Computed values

Calculations on CaCu2SeS (C2/m) with r2SCAN-L yield a m_e* of 0.18 m0. With optPBE-vdW, we obtain for Ge2BiSbSe6 (R3) a formation enthalpy of -0.30 eV per atom. Calculations on Hf2RuAl3 (R-3m) with HSE06 (remark: without LO-TO splitting) yield a highest optical phonon frequency at Γ of 476 cm^-1. Calculations on WRu3 (Pm-3m) with r2SCAN yield an average volume per atom of 14.1 A^3/atom. With HSE06, we obtain for cubic Sr2Si (Fm-3m) (+1.6% biaxial strain in the (001) plane, other dimensions held) a calculated band gap of 0.78 eV. With DD-RSH-CAM, we obtain for the silver zinc oxide Ag2ZnO2 (Ibam) a calculated lowest direct bandgap of 2.427 eV. Calculations on the cesium indium tungsten oxide CsInW2O8 (P-3m1) with WC yield an average volume per atom of 20.5 A^3/atom. With PET-MAD-S 1.6 (machine-learned potential), we obtain for the niobium titanium carbide Nb2TiC3 (Immm) an average volume per atom of 10.9 A^3/atom. Calculations on MgZn4SSe4 (R3m) with LDA yield a m_e* of 0.12 m0. Calculations on intermetallic Ti3Pt2Ga (P4/mmm) with r2SCAN yield a N(E) within ~0.2 eV of E_F of 0.958 states/eV per atom. With PET-MAD-S 1.6+D3(BJ) (machine-learned potential), we obtain for AgCu2PS4 (Pmn2_1) (+1.6% uniaxial strain along [010]) a ΔE vs. the undeformed cell of 0.908 meV atom⁻¹ and a uniaxial stress (tension positive) of 1.018 GPa. With PET-OMat-S (machine-learned potential), we obtain for MgHf2Pt2 (Immm) a formation enthalpy of -0.80 eV per atom. With PBEsol, we obtain for the chromium zinc tin oxide CrZnSn2O6 (R3) a single-crystal elastic constant C33 of 152.4 GPa, a single-crystal elastic constant C44 of 57.83 GPa, a maximum local spin moment of 2.665 μ_B, a Hill-averaged Poisson ratio of 0.316, an aggregate compressional wave velocity V_P of 5.780 km s⁻¹ and a shear sound speed (polycrystalline) of 2.996 km s⁻¹. With r2SCAN, we obtain for infinite-layer SrCuO2 (-0.8% biaxial strain in the (001) plane) a lattice parameter along the a axis of 3.874 Å, a lattice constant c of 3.465 Å, a crystal density of 5.848 g/cm3, a mean distance to the closest neighbouring atom of 2.103 Å, a shortest Sr–neighbor distance in the first coordination shell of 2.599 Å and a longest Sr–neighbour distance in the first coordination sphere of 2.599 Å. Measurements on unstrained SrCuO2 (Cmcm) find a density of 5.32 g/cm³ (single crystal, X-ray density). Measurements on unstrained SrCuO2 (P4/mmm) find a = 3.926, c = 3.432 Å (powder). With GFN1-xTB (tight binding), we obtain for GeSi5 (Imm2) (+3% uniaxial strain along [001]) an average volume per atom of 22.6 A^3/atom. Calculations on the potassium copper arsenide K3Cu3As2 (R-3m) (on the lattice of K3Cu3P2) with PBEsol yield a mean distance to the closest neighbouring atom of 2.697 Å and an As-site bond length averaged over the 3 nearest neighbours of 2.323 Å. Calculations on BiSbO3 (Pna2_1) (+1.5% uniaxial strain along [100]) with r2SCAN yield a lowest zone-centre optic mode frequency (negative when imaginary) of 34.48 cm^-1, a mean electronic dielectric constant ε_∞ of 4.939 and a directionally averaged long-wavelength refractive index of 2.222. With HSE06, we obtain for intermetallic LiHf2Ti (P4/mmm) a calculated band gap of 0.00 eV. With r2SCAN+D4, we obtain for LaLuCu2O2Se2 (P4mm) (-2.4% uniaxial strain along [100]) a ΔE vs. the undeformed cell of 4.575 meV atom⁻¹ and a uniaxial stress (tension positive) of -3.638 GPa. Calculations on intermetallic Ta3NbRh4In2 (Amm2) (+1.6% biaxial strain in the (010) plane) with PET-OMAD-S (machine-learned potential) yield an average volume per atom of 16.9 A^3/atom. Calculations on Mg2LaYZn4In2 (C222) with PBEsol yield a formation enthalpy of -0.34 eV per atom. Calculations on the niobium rhodium silicide NbRhSi (F-43m) with SevenNet-l3i5+D3(BJ) (machine-learned potential) (remark: without LO-TO splitting) yield a highest optical phonon frequency at Γ of 290 cm^-1. Calculations on the zirconium ruthenium chloride ZrRuCl6 (P31m) with DD-r2SCANH yield a calculated band gap of 3.95 eV. With r2SCAN+rVV10, we obtain for the chromium cadmium gallium fluoride CrCdGaF6 (P312) a directionally averaged hole effective mass (harmonic mean) of 1.814 m0 and a maximum local spin moment of 2.556 μ_B.